DFT-PBEsol run on wurtzite AlP in P63mc, (10-10) surface, 13.5 Å film finished: calculated smallest direct gap = 1.821 eV; vs observed: bulk AlP (F-43m): smallest direct gap = 3.62 eV
DFT-r2SCAN run on As2STe2 in Cm, (010) surface, 5.9 Å film (remark: doubtful: the gap is so narrow that the bands may be crossed or inverted) finished: calculated smallest direct gap = 0.184 eV
DFT-PBEsol run on CuSbS₂ (copper antimony disulfide) in Pnma, No. 62 finished: calculated smallest direct gap = 0.940 eV; vs observed: smallest direct gap = 1.41 eV (orthorhombic chalcostibite, powder, UV-VIS-NIR diffuse reflectance)
HSE06@PBE run on BAs (boron arsenide) in P3m1, No. 156, two-dimensional structure, 4 layers finished: calculated smallest direct gap = 1.014 eV; vs observed: bulk BAs (F-43m): smallest direct gap = 4.12 eV (298 K, ellipsometry)
DFT-HSE06 run on SnO2 in P42/nmc, (100) surface, 14.4 Å film finished: calculated smallest direct gap = 1.822 eV; vs observed: bulk SnO2 (tetragonal, P42/mnm): band gap = 3.6 eV
LDA+U run on TiGeO4 in Pmn21 finished: calculated smallest direct gap = 1.743 eV
DFT (LDA) run on ordered MoTe₁.₅S₀.₅ in Cm, No. 8 finished: calculated smallest direct gap = 0.933 eV
DFT-PBE run on ordered Ga₀.₅Al₀.₅N in P3m1, No. 156, (11-20) surface, 4.8 Å film finished: calculated smallest direct gap = 1.521 eV
DFT-PBEsol run on ordered Ge₀.₅Si₀.₅C in I-42d, No. 122 finished: calculated smallest direct gap = 1.435 eV
revPBE run on α-Ga2O3 in R-3c, (0001) surface, 9.0 Å film finished: calculated smallest direct gap = 3.062 eV; vs observed: bulk Ga2O3 (α (corundum), R-3c): smallest direct gap = 5.3 eV
DFT-HSE06 run on AlNbO₄ (aluminum niobate) in Pbcn, No. 60, (010) surface, 16.9 Å film finished: calculated smallest direct gap = 4.217 eV
DFT-PBEsol run on Sc2OSSe in P63mc finished: calculated smallest direct gap = 1.304 eV